monoclinic Al4O3 (P21/m), spin-paired calculation; r²SCAN; atomic volume 13 Å3/atom
orthorhombic IrRuO5 (C2221); r2SCAN+rVV10; volumetric mass density 8.49 g/cm3; decomposition energy (negative if stable) 26 meV atom⁻¹; cohesive energy of the solid 5.02 eV per atom; electronic density of states at the Fermi level N(E_F) 0.48 per eV per atom
tetragonal tritin tetraoxide (Sn3O4) (P42/mbc); r2SCAN+rVV10; atomic volume 16 Å3/atom
cubic RuLu (Pm-3m); r²SCAN; modulus of elasticity in shear 57 GPa; elastic modulus 149 GPa
Ba5GeN2 (P21/m); r²SCAN (remark: the magnetic order is undecided); net spin moment 0.1 Bohr magnetons per atom
orthorhombic HgMgGe (Pnma); r2SCAN+rVV10; volumetric mass density 7.91 g/cm3; decomposition energy (negative if stable) 218 meV atom⁻¹; cohesive energy of the solid 2.16 eV per atom; electronic density of states at the Fermi level N(E_F) 0.23 per eV per atom
triclinic LaGeP2 (P-1); r2SCAN+rVV10; formation energy from the elements -0.8 eV per atom
trigonal Ga5Fe3O12 (P-3m1); HSE; net spin moment 0.0 Bohr magnetons per atom
SrScO2 (P21/m); PET-MAD, harmonic, on a structure that the potential relaxed and DFT didn't; lowest zone-center optical phonon frequency (MLIP, imaginary shown as negative) 15 1/cm; highest Γ-point phonon frequency without LO-TO splitting (machine-learning potential) 646 1/cm; MLIP-predicted frequency of the softest cell-doubling mode (negative for an unstable mode) 6 1/cm; wavenumber of the largest imaginary mode from a machine-learned force field (written as negative, 0 if absent) 0 1/cm; maximum phonon frequency (machine-learning potential) 662 1/cm; average vibrational frequency calculated with a machine-learned force field 297 1/cm
hexagonal strontium yttrate (SrY2O4) (P-6); r²SCAN; volumetric mass density 5.31 g/cm3; decomposition energy (negative if stable) 44 meV atom⁻¹; cohesive energy of the solid 6.64 eV per atom [experimental value: SrY2O4 (Pnma): density = 5.28 g/cm³ (ceramic, 298 K, bulk density of sintered sample, 98.8% dense)]
orthorhombic Fe3Mo4Si5 (Amm2), spin-paired calculation; r²SCAN; atomic volume 12 Å3/atom
orthorhombic HfBaSeS2 (P212121); HSE06 with spin-orbit coupling; HSE06 direct–fundamental gap difference including SOC 0.04 eV; SOC-induced band gap narrowing (HSE06) 0.18 eV
HfTi3Fe2Pd3Sn4 (P42mc), (102) surface; r²SCAN; specific surface energy 1.7 J/m2
rhombohedral RuNbS4 (R-3m); r2SCAN+rVV10; formation energy from the elements -0.7 eV per atom
orthorhombic boron subarsenide (B6As) (Cmcm); the RPA on formation and cohesion (on r2SCAN's orbitals) (remark: from grey As); RPA formation energy -0.20 eV per atom
orthorhombic MnTi2Sc (Pmmn); r²SCAN; atomic volume 19 Å3/atom
trigonal Y8Si (P-3m1); r²SCAN; atomic volume 32 Å3/atom
Cu8Al4CrGeO14 (Cm); r²SCAN; net spin moment 0.0 Bohr magnetons per atom
monoclinic ScCu2O4 (C2/c); r2SCAN+U; net spin moment 0.0 Bohr magnetons per atom
monoclinic V2GaInO6 (C2/m); r2SCAN+U; formation energy from the elements -2.3 eV per atom
tetragonal ordered Ga0.5Al0.5Te (I-42d); r2SCANh; formation energy from the elements -0.3 eV per atom
triclinic Ti2O9N2 (P-1); r2SCAN+U+rVV10; formation energy from the elements -1.6 eV per atom
orthorhombic CoRb2O3 (Cmce); HSE; maximum magnetic moment on an individual atom 2.96 μ_B; magnetization 0.00 T; energy by which FM order is favored over the best competing order -200 meV per magnetic atom
tetragonal Cu2As (P4/nmm), spin-paired calculation; r2SCAN+rVV10; atomic volume 14 Å3/atom [experimental value: Cu2As (P4/nmm): volume = 14.21 Å³/atom (diffraction)]
HgBrF2 (P21/c); r²SCAN; calculated E_g 1.0 eV
WFeBi2 (P3); r2SCAN+rVV10; maximum magnetic moment on an individual atom 3.13 μ_B; modulus of the electron spin polarization P(E_F) 21 %
triclinic SnCoF7 (P-1); r2SCAN+U+rVV10; volumetric mass density 4.63 g/cm3; decomposition energy (negative if stable) 11 meV atom⁻¹
tetragonal CdPd9Ni2Te2 (P4/mmm); r²SCAN; B_0 139 GPa
monoclinic BiBO (BiB3O6) (C2), temperature: 300; Boltzmann equation in the hybrid HSE06 (remark: relaxed again to a b axis 13% longer than its try's); average κ_L at 300 K (HSE06, BTE) 3.76 W m-1 K-1; LTC in the most thermally resistive direction at 300 K from the phonon Boltzmann equation at the HSE06 level 1.45 W m-1 K-1; lattice thermal conductivity anisotropy ratio κ_max/κ_min at 300 K (BTE, HSE06) 4.56; average phonon broadening relative to mode frequency at 300 K from the BTE with the HSE06 hybrid functional 5.20 %; proportion of lattice thermal conductivity due to interband phonon tunnelling at 300 K (Boltzmann transport, HSE06) 8.00 %
rhombohedral Tc3Ba4O12(0001) surface (R-3m); GGA-PBEsol; work function φ 2.9 eV
cubic lithium manganate (LiMn2O4) (P4332), u: 4.0, double counting: following, bands: pbesol, kelvin: 600; PBEsol+DMFT at 600 K with U = 4 eV, paramagnetic; calculated paramagnetic-phase band gap from dynamical mean-field theory 1.9 eV; largest long-time local moment (z component, paramagnetic DMFT) 4.70 μ_B; max. local √⟨m_z²⟩ (DMFT) 4.72 μ_B [experimental value: LiMn2O4 (Fd-3m): band gap = 1.2 eV]
orthorhombic Mn4AgAsTe3 (Pmm2); HSE; calculated E_g 0.8 eV